Computed values

Crystal, Symmetry, Case, Theory, Remark, Result, experimental value
ordered CaIrSi0.75Ge0.25, R3, -, HSE12s, -, calculated electronic band gap 0.00 eV, -
MoTiTa2Si4, Pmm2, -0.5% uniaxial strain along [010], HISS, -, calculated electronic band gap 0.00 eV, -
Ruddlesden-Popper Ba2SnO4, I4/mmm, -1% uniaxial strain along [110], r2SCAN meta-GGA, -, photon energy at which the absorption coefficient reaches 10 μm⁻¹ 4.637 eV; optical reflectivity at a wavelength of 589 nm 11.84 %; index of refraction n for 589 nm light 2.049; 589 nm extinction coefficient 0.000; index of refraction n for 193 nm light 2.506; 193 nm extinction coefficient 0.694, -
TiFeCoIn, F-43m, -, AM05, -, average volume per atom 13.2 Å³ per atom, -
ordered NiGe0.5Si0.5, P4/nmm, +3% biaxial strain in the (001) plane, PET-OMat-S (machine-learned potential), -, average volume per atom 12.9 Å³ per atom, -
Fe6AlGe2, P-62m, -, DFT (PBEsol), without LO-TO splitting, highest phonon wavenumber at q = 0 (without LO–TO splitting) 393 cm⁻¹, -
PrRbSe2, R-3m, -, r2SCAN meta-GGA, -, average Fermi velocity 0.388 10⁵ m/s; degree of spin polarisation around EF 100 %; maximum local spin moment 1.882 μ_B, -
CdSn3S4, Pm-3m, -, DFT (PBEsol), -, average volume per atom 22.5 Å³ per atom, -
V2Pb3SrO8, Amm2, -, r2SCAN meta-GGA, -, formation energy per atom -2.14 eV atom⁻¹, -
Sn2Ag6Sr, P4/mmm, -, SCAN+rVV10, -, average volume per atom 21.5 Å³ per atom, -
Sn4AuNi2, R-3m, -, PBEsol+DMFT, -, largest paramagnetic-state d-shell local moment at long times 0.036 μ_B; maximum instantaneous local moment of a d shell 0.952 μ_B; ratio of the quasiparticle effective mass to the band mass 1.111, -
CdI2-type hafnium(IV) sulfide, -, -, HSE06+D3, -, calculated electronic band gap 1.97 eV, "band gap = 2.01 eV (CdI2-type layered hexagonal, single crystal, 300 K, optical absorption)"